Calculated properties

hybrid DFT (HSE06) predicts that the (010) surface of Pb2HgO2Cl2 (space group C2/m) (9.7 Å film) has a calculated energy gap of 3.7 eV.

sX-LDA predicts that Ge3Si (space group P21/m) has a calculated energy gap of 0.2 eV.

hybrid DFT (HSE06) predicts that tetragonal Al₂Se₃ (space group I4₁md) has a calculated energy gap of 3.6 eV. Experiment gives Al2Se3 (defect wurtzite, P63mc) a band gap of 3.1 eV (300 K).

DFT (LDA) predicts that orthorhombic La₃Mn₂N₅(100) surface (space group Immm) (3.6 Å thick film) (remark: not the ground state) has a calculated energy gap of 0.0 eV.

r2SCAN+rVV10 predicts that orthorhombic Mg₅Pt₆In(001) surface (space group Immm) (18.8 Å thick film) has a calculated energy gap of 0.0 eV.

hybrid DFT (HSE06) predicts that the (110) surface of AgGaOS (space group P21/c) (9.2 Å film) has a calculated energy gap of 2.5 eV.

mBJ gives tetragonal Na₃BiO₄ (space group I4/mmm) a calculated energy gap of 2.2 eV. As measured, Na3BiO4 (monoclinic, P2/c) has a band gap of 2.61 eV (powder).

hybrid DFT (HSE06) predicts that tetragonal BeAg₂SnTe₄(100) surface (space group I-42m) (15.1 Å thick film) has a calculated energy gap of 0.9 eV.

DFT-PBEsol predicts that tetragonal MnFePtNi₃(110) surface (space group P4mm) (5.6 Å thick film) has a calculated energy gap of 0.0 eV.

hybrid DFT (HSE06) gives Ge5Si4C (space group R3m) a calculated energy gap of 0.0 eV.

DD-PBE0 gives calcium titanate-type MgAl₂O₄ a calculated energy gap of 8.4 eV.

r2SCAN+rVV10 gives L21 MnFe₂Al (remark: not the ground state) a calculated energy gap of 0.0 eV.

hybrid DFT (HSE06) predicts that tetragonal Y₅PtAu₄(101) surface (space group P4/mmm) (13.9 Å thick film) has a calculated energy gap of 0.0 eV.

HISS predicts that trigonal AsTe₂(10-11) surface (space group P-3m1) (15.0 Å thick film) has a calculated energy gap of 0.0 eV.

HSEsol gives the (101) surface of Cu2Al5 (space group I4/mmm) (8.3 Å film) a calculated energy gap of 0.0 eV.

HISS gives trigonal Rb₂YScS₄(11-20) surface (space group P-3m1) (7.8 Å thick film) a calculated energy gap of 3.8 eV.